CuAu-ordered In₀.₅Ga₀.₅Sb, ε_biax = -1.5% in the (110) plane / PET-MAD-S 1.6 (machine-learned potential) / volume: 31 Å³ per atom
trigonal ordered AlP₀.₅As₀.₅ [P3m1] / PET-OMat-S (machine-learned potential) / volume: 22 Å³ per atom
hexagonal CaZrAg₂Pb₂ intermetallic [P6̄2m], P = 2 GPa / PBE / volume: 24 Å³ per atom
monoclinic Na₄RuPtSb₄ (sodium ruthenium platinum antimonide) [C2/m] / PBE / volume: 26 Å³ per atom
HfZr2Nb2N5 [R3m], -0.5% uniaxial strain along [0001] / PBE / volume: 11 Å³ per atom
hexagonal nickel monosulfide, ε_biax = +1% in the (0001) plane / rSCAN / volume: 13 Å³ per atom [observed: unstrained NiS (P63/mmc): volume 13.71 Å³/atom (300 K, diffraction)]
Ta4HfC5 [C2/m] / PET-OMAD-S (machine-learned potential) / volume: 11 Å³ per atom
tetragonal EuFe₂As₂ (europium iron arsenide) [I4/mmm] / MACE-MPA-0 (machine-learned potential) / volume: 17 Å³ per atom [observed: volume 18.50 Å³/atom (diffraction)]
hexagonal Zr₅Sn₃ intermetallic [P6₃/mcm] / BLYP / volume: 24 Å³ per atom
orthorhombic AuCoSn₂ intermetallic [Pmma] / PET-OMat-S (machine-learned potential) / volume: 20 Å³ per atom
SiGe [Cm] / optB88-vdW / volume: 22 Å³ per atom
orthorhombic HfNbTi₂O₈ (hafnium niobium titanium oxide) [C222] / PET-OMat-S (machine-learned potential) / volume: 13 Å³ per atom